Li$_2$AgAl$_3$O$_6$ (lithium silver aluminum oxide) (C2/m), -0.8% biaxial strain in the (001) plane by PBE+D3(BJ) (remark: doubtful) => hole effective mass (harmonic mean over directions) 3.657 mₑ
ordered InP$_{0.5}$As$_{0.5}$ (Ama2) by PBEsol => relative energy vs. I$\bar{4}$2d ordering 2.214 meV per atom
PdRuSi (palladium ruthenium silicide) (P$\bar{6}$2m), -1% biaxial strain in the (0001) plane by PBE => magnetic moment 0.00 μ_B/atom
Cs₂PdI₂F₄ (C2/m, No. 12), +2.4% biaxial strain parallel to (010), zero out-of-plane strain by HSE06@PBE => computed E$_g$ (direct) 1.539 eV
B-Ta$_2$O$_5$ (C2/c) by HSE06@PBE => computed VBM–CBM gap 4.88 eV [observed: Ta2O5 (phase not stated): band gap 3.9 eV]
LiMnAs (lithium manganese arsenide) (P4/nmm), +2% uniaxial strain along [110] by PBE => computed VBM–CBM gap 0.00 eV
ordered Si$_{0.5}$Ge$_{0.5}$ (P$\bar{3}$m1), -4.5% uniaxial strain along [0001] by PET-OMat-S (machine-learned potential) (remark: without LO-TO splitting) => highest optical phonon frequency at Γ 496 cm⁻¹ [observed: Si0.5Ge0.5 (diamond-type random alloy, Fd-3m): highest zone-centre phonon 490 cm⁻¹ (film, 300 K, Raman scattering)]
BAs (P6$_3$/mmc) by r2SCAN+rVV10 => lowest zone-center optical phonon frequency (negative if imaginary) 27.63 cm⁻¹